Q: What does HISS give for aluminum orthophosphate (AlPO4) in P2_1 (+1.2% biaxial strain in the (001) plane) (remark: without LO-TO splitting)?
A: The highest-frequency Γ mode without LO–TO splitting is 1312 cm^-1.

Task: estimate the EAM (force field) result for Ta5 W1 in C2/m (remark: without LO-TO splitting).
Answer: highest-frequency Γ mode without LO–TO splitting 177 cm^-1

Task: estimate the r2SCAN result for Br1 K3 O4 in I4/mmm (remark: without LO-TO splitting).
Answer: highest-frequency Γ mode without LO–TO splitting 1220 cm^-1

Q: What does PET-OMat-S (machine-learned potential) give for ordered Cd0.5Hg0.5S in R3m (at 3 GPa) (remark: without LO-TO splitting)?
A: The highest-frequency Γ mode without LO–TO splitting is 300 cm^-1.

Task: estimate the PBEsol result for Li3 Na1 S4 Ti1 in P-43m (remark: without LO-TO splitting).
Answer: highest-frequency Γ mode without LO–TO splitting 499 cm^-1

Q: What does PET-OMat-S+D3(BJ) (machine-learned potential) give for CaMgBiI in R-3m (remark: without LO-TO splitting)?
A: The highest-frequency Γ mode without LO–TO splitting is 247 cm^-1.

Task: estimate the MACE-MPA-0 (machine-learned potential) result for Al1 Fe1 Mn1 Mo1 in P4mm (+1.2% biaxial strain in the (100) plane) (remark: without LO-TO splitting).
Answer: highest-frequency Γ mode without LO–TO splitting 287 cm^-1

Q: What does vdW-DF-cx give for RbK2TlI4 in P2/m (remark: without LO-TO splitting)?
A: The highest-frequency Γ mode without LO–TO splitting is 122 cm^-1.

Q: What does PBEsol give for alpha-rhombohedral elemental boron (+1.5% uniaxial strain along [11-20]) (remark: without LO-TO splitting)?
A: The highest-frequency Γ mode without LO–TO splitting is 1174 cm^-1.

Q: What does MACE-MPA-0 (machine-learned potential) give for TiCu3S4 in P-43m (remark: without LO-TO splitting)?
A: The highest-frequency Γ mode without LO–TO splitting is 412 cm^-1.

Task: estimate the PBEsol result for Ag2HgSiSTe3 in Cm (remark: without LO-TO splitting).
Answer: highest-frequency Γ mode without LO–TO splitting 496 cm^-1

Task: estimate the HSE06 result for Ag1 In2 P1 Se2 in I-4m2 (+0.5% biaxial strain in the (001) plane) (remark: without LO-TO splitting).
Answer: highest-frequency Γ mode without LO–TO splitting 316 cm^-1

Q: What does PBEsol give for InAl3PSb3 in R3m (remark: without LO-TO splitting)?
A: The highest-frequency Γ mode without LO–TO splitting is 416 cm^-1.

Task: estimate the PBEsol result for Al3 As2 B2 P3 in R3m (+1.5% biaxial strain in the (0001) plane, other dimensions held) (remark: without LO-TO splitting).
Answer: highest-frequency Γ mode without LO–TO splitting 726 cm^-1

Task: estimate the SevenNet-l3i5+D3(BJ) (machine-learned potential) result for Be3Hg2ZnTe6 in P3m1 (remark: without LO-TO splitting).
Answer: highest-frequency Γ mode without LO–TO splitting 445 cm^-1

Task: estimate the r2SCAN result for Pt5 Ta1 in C2/m (+3% biaxial strain in the (001) plane, other dimensions held) (remark: without LO-TO splitting).
Answer: highest-frequency Γ mode without LO–TO splitting 157 cm^-1

Task: estimate the PBEsol result for tetragonal scheelite BiVO4 in I41/a (+2% uniaxial strain along [001]) (remark: without LO-TO splitting).
Answer: highest-frequency Γ mode without LO–TO splitting 809 cm^-1
In the lab, unstrained BiVO4 (monoclinic, C2/c) shows a highest zone-centre phonon of 825 cm⁻¹ (powder, Raman spectroscopy).

Q: What does r²SCAN+D3(BJ) give for Ti3S5Se in R3 (remark: without LO-TO splitting)?
A: The highest-frequency Γ mode without LO–TO splitting is 373 cm^-1.

Task: estimate the r2SCAN result for chalcopyrite-type zinc germanium diphosphide (remark: without LO-TO splitting).
Answer: highest-frequency Γ mode without LO–TO splitting 394 cm^-1
Measurements on it find a highest zone-centre phonon of 399 cm⁻¹ (optical phonon spectroscopy).

Task: estimate the HSE06 result for Ir5 Pt3 in P4/mmm (remark: without LO-TO splitting).
Answer: highest-frequency Γ mode without LO–TO splitting 204 cm^-1

Q: What does r2SCAN give for C15 NbCo2 (remark: without LO-TO splitting)?
A: The highest-frequency Γ mode without LO–TO splitting is 359 cm^-1.

Task: estimate the GFN1-xTB (tight binding) result for In1 Pd7 in I4/mmm (+1% uniaxial strain along [100]) (remark: without LO-TO splitting).
Answer: highest-frequency Γ mode without LO–TO splitting 186 cm^-1

Q: What does PBEsol give for Al5 As1 Bi2 P2 in C2 (remark: without LO-TO splitting)?
A: The highest-frequency Γ mode without LO–TO splitting is 410 cm^-1.

Task: estimate the r2SCAN result for hexagonal Mn3Ge in P6_3/mmc (remark: without LO-TO splitting).
Answer: highest-frequency Γ mode without LO–TO splitting 275 cm^-1